Simulation summary

| Crystal | Space group | Case | experimental value | Functional | Remark | Result |
|---|---|---|---|---|---|---|
| ZnBa2O3 | Cmc21 | - | - | HSE06 | - | calculated smallest valence-to-conduction band gap at the same k-point 3.427 eV |
| ordered Sn0.125Si0.875 | R3 | +3% biaxial strain in the (0001) plane | - | HSE06 | - | strain energy per atom 17.27 meV/atom; average in-plane normal stress (+ tensile, − compressive) 4.632 GPa |
| potassium nitrite | Amm2 | - | - | LAK | doubtful | conduction-band effective mass 2.46 m_e |
| RuCu8 | I4/mmm | - | - | PBEsol+DMFT | - | largest persistent d-electron local moment in the paramagnet 0.420 Bohr magnetons; largest instantaneous d-shell magnetic moment 1.490 Bohr magnetons; quasiparticle mass enhancement 1.212 |
| AlZnTi | P-6m2 | - | - | HSEsol | - | compression modulus 125 GPa |
| PbGeSiN4 | Imma | - | - | SCAN | doubtful: it includes the strain energy of another functional's geometry | formation enthalpy 0.25 eV/atom |
| In3Rh2 | P-3m1 | at 4 GPa | - | rMS-RPBEl | - | V/N 18.7 Å^3/atom |
| LuBa2O3Cl | P4/nmm | - | - | WC | doubtful: it includes the strain energy of another functional's geometry | formation enthalpy -3.22 eV/atom |
| CuCoP | P4/nmm | - | - | HSE06 | - | formation enthalpy -0.19 eV/atom |
| ZnAlAsSe | R3m | - | - | PBEsol+D3(BJ) | - | conduction-band effective mass 0.12 m_e |
| AlZr3Ti2 | P4/mmm | - | - | PBEsol+DMFT | - | largest persistent d-electron local moment in the paramagnet 0.247 Bohr magnetons; largest instantaneous d-shell magnetic moment 1.661 Bohr magnetons; quasiparticle mass enhancement 1.124 |
| Ga4ZnCdO8 | R3m | on the lattice of CdZnIn4O8 | - | LDA (VWN) | - | calculated VBM–CBM gap 0.19 eV |
| Li3Ga | Fm-3m | at 3 GPa | - | LDA | - | lowest optical phonon frequency at Γ (imaginary shown as negative) 245.0 cm^-1 |
| SrCs2Ge2Se2S2 | C2/m | on the lattice of Cs2SrSn2Se2S2 | - | r2SCAN | - | calculated VBM–CBM gap 1.20 eV |
| Sn2CuNiCo | P3m1 | on the lattice of CoNiCuAl2 | - | HSE06 | - | DOS near EF (about ±0.2 eV) 0.307 states/eV per atom |
| strontium disulfide | C2/c | on the lattice of SrSe2 | SrS2 (C2/c): band gap 2.47 eV (nanostructure, diffuse reflectance) | r2SCAN | - | calculated VBM–CBM gap 1.85 eV |